| formula | symmetry | system | experimental value | method | remark | cell volume per atom [Å3/atom] |
|---|---|---|---|---|---|---|
| Fe | Fm-3m | - | Fe (Im-3m): volume = 11.77 Å³/atom (300 K, diffraction) | SCAN | doubtful | 10 |
| GeSi3C | R3m | +2.4% (0001) biaxial strain | - | rev-vdW-DF2 | - | 18 |
| HgSnN2 | R3m | +1.2% strain applied along the [11-20] axis | - | PET-MAD-S 1.6 (machine-learned potential) | - | 16 |
| smithsonite (ZnCO3) | - | - | volume = 9.39 Å³/atom (diffraction) | DFT (PBEsol) | - | 9 |
| Nb3MoS8 | P-6m2 | - | - | PBE+D3(BJ) | - | 18 |
| PdTe2 | Pbca | external pressure of 1 GPa | PdTe2 (P-3m1) at ambient pressure: volume = 23.90 Å³/atom (113 K, diffraction) | DFT (PBEsol) | - | 23 |
| Ca4Bi2O | I4/mmm | +3% strain applied along the [001] axis | - | PBE+D3(BJ) | - | 27 |
| beta-PtO2 | Pnnm | - | - | r2SCAN meta-GGA | - | 11 |
| MgO | F-43m | - | MgO (Fm-3m): volume = 9.34 Å³/atom (300 K, diffraction) | r2SCAN+D3(BJ) | - | 12 |
| ordered TiNiGe0.5Si0.5 | Pmn2_1 | - | - | MACE-MPA-0 (machine-learned potential) | - | 14 |
| InGaAlAs3 | Cm | - | - | PBE+D3(BJ) | - | 25 |
| Hg3Se2Te | P-3m1 | - | - | WC | - | 24 |
| TiTaW | Imma | -2.4% strain applied along the [001] axis | - | SevenNet-l3i5 (machine-learned potential) | - | 17 |
| ordered Si0.5Sn0.5 | Fmmm | -3.6% (010) biaxial strain | - | DFT (PBEsol) | - | 27 |
| Ag2Cu2OS | Cmm2 | -2% strain applied along the [100] axis | - | SevenNet-l3i5 (machine-learned potential) | doubtful: it relaxed to a cell whose proportions differ from the given one's by over 8% | 18 |
| ZrVO4 | P-4m2 | - | - | DFT (PBEsol) | - | 10 |